First-principles data

In8AuY2 (Cmmm) was studied in DFT-PBEsol, where its density of states N(E) averaged over approximately EF ± 0.4 eV equals 0.415 states/eV per atom.
Within N12-SX, a neutral Al(In) center (site 1 of 2) in Al3GaIn2P6 (C2) (36 atoms/cell) is found to have a calculated largest eigenvalue gap in the neighborhood of the Fermi level of 2.454 eV and a calculated HOMO-LUMO energy gap ΔEHL of 2.454 eV.
ZrTi2PdNi3P4 (Pm) was studied in optPBE-vdW (remark: doubtful: it includes the strain energy of another functional's geometry), where its formation enthalpy equals -0.89 eV per atom.
An Au(Ge) center in post-perovskite magnesium metagermanate (substituted fraction x = 1/6) was studied in GW (G0W0@r2SCAN), where its calculated largest eigenvalue gap in the neighborhood of the Fermi level equals 1.491 eV and its calculated HOMO-LUMO energy gap ΔEHL equals 1.491 eV. As measured, undoped MgGeO3 (Pbca) has an optical gap of 5.68 eV (polycrystal, 295 K, diffuse reflectance).
Within DFT-r2SCAN, InAu4Sb (F-43m) is found to have a formation enthalpy of 0.03 eV per atom.
The (101) surface of Pt3Ga (I4/mcm) (4.5 Å film) was studied in DFT-HSE06 (remark: doubtful: the cells may differ in a second way, such as a distortion that only some of them made, so their differences needn't come from the stated change), where its work function Φ equals 5.41 eV.
PtRb2C4N4 (C2/c) was studied in HSEsol, where its calculated largest eigenvalue gap in the neighborhood of the Fermi level equals 3.423 eV and its calculated HOMO-LUMO energy gap ΔEHL equals 3.423 eV.
Within DFT-HSE06, a Mg(Sn) center (next to 3 Ge and 1 Si) in ordered Si0.5Ge0.25Sn0.25 (P3m1) (substituted fraction x = 1/12) (remark: doubtful: it includes the strain energy of another functional's geometry) is found to have a substitutional energy of 0.96 eV.
Within RPA@r2SCAN, PtPd2W (Fmmm) is found to have a ΔE_mix vs. I4/mmm WPd3 and I4/mmm WPt3 of -23.84 meV atom⁻¹.
Within r2SCAN+D3(BJ), a neutral O interstitial in RbTaSBr4 (C2) (28-atom cell) is found to have a displacement d_max of the most displaced host atom of 1.123 Å.
The (010) surface of Al2O3 (C2/c) (5.7 Å film) was studied in DFT-r2SCAN, where its surface energy equals 1.80 J/m². Measurements on Al2O3 (phase not stated) find a mean surface energy of 0.905 J/m² (face).
Within PET-OMat-S (machine-learned potential), a neutral Nb vacancy in Ta2NbN3 (P63/mmc) (48-atom cell, from the pure elements) is found to have an E_f of 2.07 eV.
SnTiZr2 (P4/mmm) was studied in HSE12, where its density of states N(E) averaged over approximately EF ± 0.4 eV equals 0.777 states/eV per atom.
TiKPSe5 (C2/m) was studied in HISS, where its calculated band-gap energy equals 2.15 eV.
Within r2SCAN+rVV10, a 2D sheet of GeTe (germanium monotelluride) (R-3m) (1 monolayer) is found to have a mean nearest-neighbour (NN) spacing of 2.744 Å, a separation of the outermost nuclei along the surface normal of 4.806 Å and a lattice parameter along the a axis of 4.002 Å.
A Re(In) center in InBi (indium bismuthide) (P4/nmm) (x_Re = 12.5%) was studied in DFT-r2SCAN, where its density of states N(E) averaged over approximately EF ± 0.4 eV equals 0.630 states/eV per atom.
Within DFT-r2SCAN, a Cl(S) center in ordered CdS0.25Se0.75 (Pmm2) (substituted fraction x = 1/4) (remark: doubtful) is found to have a substitutional energy of 0.52 eV.
Within DFT-PBEsol, In2ScCu3O6 (C2/m) (remark: doubtful) is found to have a mean high-frequency relative permittivity of 5.720 and an isotropically averaged refractive index n(λ → ∞) of 2.392.
Within WC, the (001) surface of Ni8SnAs2 (P-1) (18.0 Å film) is found to have a calculated band-gap energy of 0.00 eV.
Within DFT-r2SCAN, ZnKAs (P-6m2) is found to have a lattice parameter along the a axis of 4.200 Å and a c of 5.183 Å.
Within HSE12s, a (010) slab of FeAs4 (C2/m) (11.2-Å-thick slab) is found to have a magnetic moment per atom of 0.27 Bohr magnetons per atom.
Within r2SCAN+SOC, a (101) slab of Cu2Ag (I4/mmm) (10.6-Å-thick slab) is found to have a density of states N(E) averaged over approximately EF ± 0.2 eV of 0.288 states/eV per atom.
A (100) slab of Sn4PbSe5 (C2/m) (6.1-Å-thick slab) was studied in DFT-HSE06 (remark: doubtful: the cells may differ in a second way, such as a distortion that only some of them made, so their differences needn't come from the stated change), where its calculated smallest direct gap equals 1.138 eV.
Within DFT-PBEsol, Pd2NiTe4 (C2/m) is found to have a density of states N(E) averaged over approximately EF ± 0.2 eV of 0.522 states/eV per atom, an arithmetic mean of the Voigt and Reuss shear moduli of 29.64 GPa, a Young's modulus E in the Hill approximation of 80.52 GPa, a Poisson's ratio (Voigt–Reuss–Hill average) of 0.358, a longitudinal wave velocity of the polycrystalline aggregate of 3.942 km s⁻¹ and a transverse acoustic velocity vT in polycrystalline form of 1.852 km s⁻¹.
Within DFT-HSE06, a (001) slab of BaSnF6 (barium hexafluorostannate) (Fm-3m) (9.1-Å-thick slab) is found to have an electron affinity χ of 2.87 eV.
Within DFT-HSE06, a (010) slab of ordered TiTa0.5Nb1.5 (P-1) (10.7-Å-thick slab) is found to have a work function Φ of 3.64 eV.
Within DFT-HSE06, a film with its surfaces parallel to the (001) planes of Zn4Cu2Y3 (film thickness ~8 Å, plane indexed on the ordered lattice, Sc replacing the outermost Y atoms) is found to have a density of states N(E) averaged over approximately EF ± 0.2 eV of 0.590 states/eV per atom.
A (010) slab of Ga2In3AsSb4 (Cm) (6.7-Å-thick slab) was studied in PBEsol+D3(BJ), where its electron affinity χ equals 4.38 eV.
Within r2SCAN+SOC, V6SiC3 (P21/m) is found to have a density of states N(E) averaged over approximately EF ± 0.4 eV of 0.579 states/eV per atom.
Within DFT-PBEsol, a (11-20) slab of TlMgCsCl6 (P312) (13.3-Å-thick slab) is found to have an electron affinity χ of 5.26 eV.
Within HSE03, TaCr2 (Fd-3m) is found to have a density of states N(E) averaged over approximately EF ± 0.4 eV of 0.690 states/eV per atom.
Within r2SCAN+rVV10, a (100) slab of Pd2Pt3Fe4 (C2/m) (8.0-Å-thick slab) is found to have a magnetic moment per atom of 1.69 Bohr magnetons per atom.